Ga2H3P3O9 (P63/m): theory against experiment

### Lattice constant a
| source | value | notes |
|---|---|---|
| DFT (PBE) | 8.12 Å | calculated |
| experiment | 7.914 Å | diffraction |

### Volume
| source | value | notes |
|---|---|---|
| r2SCAN meta-GGA | 11.65 Å³/atom | calculated |
| r2SCAN+rVV10 | 11.26 Å³/atom | calculated |
| DFT (PBE) | 12.36 Å³/atom | calculated |
| MACE-MPA-0 (machine-learned potential) | 12.33 Å³/atom | calculated |
| experiment | 11.55 Å³/atom | diffraction |

### Lattice constant c
| source | value | notes |
|---|---|---|
| DFT (PBE) | 7.356 Å | calculated |
| experiment | 7.241 Å | diffraction |